Simulation summary

formula  symmetry  system  functional  result  experimental value
orthorhombic Nb2Cr2C3  Cmcm  wavelength: 633, thickness: 10  r²SCAN  mean absorption of a small sphere in water from 400 to 700 nm 13.6 μm² per μm³; mean absorption of a small sphere in water from 700 to 1350 nm 4.4 μm² per μm³; mean ε2 of the transitions between bands from 800 to 2500 nm 44.7  -
orthorhombic CsLaHgTe3  Cmcm  -  r2SCAN+rVV10  formation energy -1.26 eV per atom  -
tetragonal CdMnAl4Se8  P-4  -  r2SCAN+rVV10  formation energy -0.97 eV per atom  -
monoclinic HfTi5N5  Cm  double counting: following, bands: r2scan, kelvin: 600, wavelength: 5000  r2SCAN+DMFT at 600 K with no U on the anions  paramagnet's gap in DMFT's optics 0.0 eV; reflectance at 5000 nm by DMFT 86 %; absorption coefficient at 5000 nm by DMFT 29.6 per μm; weight of the conductivity under 0.5 eV by DMFT, as a share of the bands' 100 %; solar absorptance of a flat surface by DMFT 34.6 %; daylight transmittance of a metal's 10 nm film by DMFT 31 %  -
orthorhombic La3Ir2Zn3  Cmcm  -  r²SCAN  density 9.12 g/cm³; energy above competing phases 25 meV/atom; cohesive energy 4.39 eV/atom; states at Fermi level 0.70 per eV per atom  -
hexagonal Hf6IrSb2  P-62m  -  r²SCAN  volume 21.1 Å³ per atom  -
BiNiO4  I41md  -  r2SCAN+U  free path beyond which half of the heat is carried at 300 K by the Boltzmann equation in r2SCAN+U 35.9 nm; share of the heat-carrying phonons' scattering that is by four-phonon collisions at 300 K by the Boltzmann equation in r2SCAN+U 6.0 %; rise in the lattice thermal conductivity in r2SCAN+U at 300 K with one isotope of each element 0.43 %  -
tetragonal HgZn3Te4  I-42m  temperature: 300  Boltzmann equation in r2SCAN  mean lattice thermal conductivity in r2SCAN at 300 K 2.8 W/(m K); lattice thermal conductivity in its worst direction at 300 K by the Boltzmann equation in r2SCAN 2.61 W/(m K); ratio of the best direction's lattice thermal conductivity to the worst's at 300 K by the Boltzmann equation in r2SCAN 1.13; mean width of the phonons, as a share of their frequency, at 300 K by the Boltzmann equation in r2SCAN 1.70 %; share of the lattice thermal conductivity that is tunnelling between modes at 300 K by the Boltzmann equation in r2SCAN 3.03 %  -
tetragonal ThMgC  P4/nmm  -  vdW-DF3-opt2  formation energy -0.26 eV per atom  -
GeIrS  P21/c  -  r²SCAN  electron-phonon coupling λ with 0.05 holes per atom in r2SCAN 0.504; logarithmic mean energy of the phonons that couple with 0.05 holes per atom in r2SCAN 21.3 meV; superconducting temperature by anisotropic theory with 0.05 holes per atom in r2SCAN 2.9 K; superconducting temperature with 0.05 holes per atom in r2SCAN 2.8 K  -
monoclinic YTa3O9  P21/m  -  G0W0 with spin-orbit coupling  calculated band gap 5.20 eV  -
cubic Mg6MnS8  Fm-3m  -  HSE06  calculated least direct gap 1.65 eV  -
Hg4Te3S  P-4m2  -  r²SCAN  density 7.67 g/cm³; energy above competing phases 28 meV/atom; cohesive energy 1.63 eV/atom; states at Fermi level 0.01 per eV per atom  -
orthorhombic CaCo2Si3  Cmcm  -  r²SCAN  volume 14.2 Å³ per atom  -
Li2Zn3Ti6O16  P21  (001) surface  r²SCAN  surface energy 1.05 J/m²  -
cubic NaCaPt4  F-43m  -  r²SCAN  formation energy -0.79 eV per atom  -
monoclinic LiSr2Tl3  Cm  -  r²SCAN  calculated band gap 0.00 eV  -
tetragonal LaIr2Ge2  P4/nmm  -  anisotropic Eliashberg theory in r2SCAN  superconducting temperature by anisotropic Eliashberg theory in r2SCAN 1.9 K  superconducting temperature = 1.5 K
ZrSbO4  P-1  -  Boltzmann equation in r2SCAN  share of the lattice thermal conductivity that is tunnelling between modes at 300 K by the Boltzmann equation in r2SCAN 31.72 %; ratio of the best direction's lattice thermal conductivity to the worst's at 300 K by the Boltzmann equation in r2SCAN 1.34; lattice thermal conductivity in r2SCAN at 300 K in the worst direction 1.74 W/(m K); mean width of the phonons, as a share of their frequency, at 300 K by the Boltzmann equation in r2SCAN 3.99 %; mean lattice thermal conductivity at 300 K by the Boltzmann equation in r2SCAN 2.03 W/(m K)  -
tetragonal Ca3Ga2O6  I4/mmm  -  r2SCAN+rVV10  formation energy -2.74 eV per atom  -
monoclinic CuGe2As3  Cc  -  r2SCAN+rVV10, with independent particles  film's extinction coefficient k at 193 nm 2.40; film's refractive index n at 193 nm 1.38; thickness for an optical density of 3 at 193 nm 46 nm  -
orthorhombic WP  -  (2 1 0) facet  PBEsol  work function 4.59 eV  -
cubic LuCu4In  F-43m  (3 1 1) facet  r²SCAN  surface energy 1.63 J/m²  -
cubic Tb6ErTe8  Fm-3m  -  r²SCAN  bulk modulus 58 GPa  -